With N12, we obtain for NbWMo (No. 107) a mean density of states in a window of roughly ±0.2 eV centred on EF of 0.428 states/eV per atom and an average Fermi velocity of 7.616 10⁵ m/s.
With MACE-MPA-0 (machine-learned potential), we obtain for Ba3IrO6 (C2/m) a heat of formation of -2.11 eV per atom.
Calculations on the Sn_Al defect in Ca2Ni3AlSi4 (No. 115) (substituted fraction x = 1/4) with DFT-r2SCAN yield a mean density of states in a window of roughly ±0.4 eV centred on EF of 0.378 states/eV per atom.
With DFT-PBEsol, we obtain for Ni2MnIn(110) (No. 225) (6.3 Å thick film) a total magnetic moment per atom of 1.08 μB per atom.
With DFT-PBEsol, we obtain for the neutral Va_Br defect in Cs2SnBr4I2 (No. 139) (36-atom cell, chemical potentials of the pure elements) a ΔEf of 1.38 eV.
Calculations on the neutral H_i defect in germanium dioxide (No. 33) (O-rich limit, 24-atom supercell) with DFT (LDA) (remark: doubtful: it includes the strain energy of another functional's geometry) yield a ΔEf of 0.97 eV.
Calculations on zinc oxide(001) (No. 62) (7.8 Å thick film) with DFT (LDA) yield a valence band maximum below the vacuum level of 5.75 eV. Measurements on ZnO (P63mc) find an ionisation energy of 7.82 eV (photoemission threshold).
With DFT-HSE06, we obtain for a (010)-oriented film of Cs4RuO4 (film thickness ~13 Å, plane indexed on the ordered lattice) a calculated energy band gap of 1.41 eV.
With DFT-PBEsol, we obtain for rock-salt yttrium monotelluride (No. 225) a V/N of 28.1 Å³ per atom. As measured, it has a volume of 28.30 Å³/atom (diffraction).
Calculations on the Sr_Ca defect in CaCu3S3 (No. 148) (substituted fraction x = 1/8) with r2SCAN+SOC yield a mean density of states in a window of roughly ±0.4 eV centred on EF of 0.630 states/eV per atom.
Calculations on Cd2ZnO3 (No. 44) with MACE-MPA-0 (machine-learned potential) yield a bulk elastic modulus of 103 GPa.
Calculations on AuSbS2(100) (No. 2) (10.7 Å thick film) with DFT-PBEsol yield a valence band maximum below the vacuum level of 5.71 eV.
Calculations on Mg4Sc3Ag(110) (No. 123) (9.8 Å thick film) with r2SCAN+SOC yield a calculated energy band gap of 0.00 eV.
Calculations on ScTlSe2 (R-3m) with r2SCANh+SOC yield a calculated energy band gap of 1.13 eV.
With r2SCAN+D4, we obtain for the neutral Va_Au defect in BaAuZn2Ga (No. 107) (supercell of 25 atoms) a mean density of states in a window of roughly ±0.4 eV centred on EF of 0.449 states/eV per atom.
Calculations on the neutral Va_In defect in Mg2InN (No. 166) (supercell of 28 atoms) with DFT-HSE06 yield a mean density of states in a window of roughly ±0.4 eV centred on EF of 0.213 states/eV per atom.
With SCAN+rVV10, we obtain for RbK5AsBi (P-6m2) a mixing enthalpy with respect to P-6m2 K6AsBi and P-6m2 Rb6AsBi of 18.44 meV/atom.
With optB86b-vdW, we obtain for the Zr_Nb defect in foordite (tin niobate) (doped with 25% zirconium) (remark: doubtful: the moment doesn't fit the electron count, so bands are partly filled on this k-mesh) a net spin magnetic moment per cell of 0.875 Bohr magnetons and a highest spin moment of any atom of 0.285 Bohr magnetons.
Calculations on TiCoCu2 (No. 69) with PBEsol+DMFT yield a largest screened d-shell local moment in the paramagnetic phase of 0.068 Bohr magnetons, a maximum instantaneous local moment of a d shell of 1.635 Bohr magnetons and an effective mass enhancement of 1.170.
Calculations on the neutral Va_Al defect (site 1 of 2) in Nb12Al3Sn (No. 47) (32-atom cell, chemical potentials of the pure elements) with r2SCAN+SOC (remark: doubtful: it includes the strain energy of another functional's geometry) yield a ΔEf of 4.12 eV.
Calculations on SnHgS2(001) (No. 2) (9.2 Å thick film) with r2SCAN+SOC yield a calculated min. direct gap of 0.935 eV.
With PET-OMat-S (machine-learned potential), we obtain for the Ge_W defect in tungsten diphosphide (No. 36) (substituted fraction x = 1/12) an energy of substitution of 3.07 eV.
With DFT-r2SCAN, we obtain for Mg2In7(10-10) (No. 162) (10.3 Å thick film) a calculated energy band gap of 0.00 eV.
With r2SCAN+rVV10, we obtain for the Au_Cu defect in Ir4CuAl5 (No. 123) (substituted fraction x = 1/4) a mean density of states in a window of roughly ±0.4 eV centred on EF of 0.220 states/eV per atom.
Calculations on the Hf_In defect (11-fold site) in Pt2In3 (No. 164) (doped with 11.1% hafnium) with DFT-PBEsol yield a mean density of states in a window of roughly ±0.4 eV centred on EF of 0.274 states/eV per atom.
With DFT-HSE06, we obtain for Ni3Te2Se4(110) (No. 12) (10.8 Å thick film) a work function Φ of 5.39 eV.
With SCAN+rVV10, we obtain for Sc2Pd2Pt2Zn3 (No. 8) (remark: doubtful: it includes the strain energy of another functional's geometry) a heat of formation of -0.89 eV per atom.
Calculations on K3ScTa2O9 (No. 164) with DFT-r2SCAN yield a mean density of states in a window of roughly ±0.4 eV centred on EF of 0.557 states/eV per atom.
With DFT-HSE06, we obtain for the (100) surface of Pt3Au2Cu4 (C2/m) (12.0 Å film) (remark: doubtful: it includes the strain energy of another functional's geometry) an E_surf of 1.59 J m⁻².
Calculations on a (110)-oriented film of Ni4Zn (around 12 Å thick, {210} surface in the parent cubic setting, substitutional Co on the outermost Ni sites) with BEEF-vdW yield a work function Φ of 4.49 eV.
With DFT-HSE06, we obtain for Y2RhZn6(11-20) (No. 164) (5.6 Å thick film) a work function Φ of 4.01 eV.
With r2SCAN+D4, we obtain for a sheet of UB2O6 (C2/c) (2 layers) (remark: doubtful) a hole conductivity effective mass (directional harmonic mean) of 5.365 m0.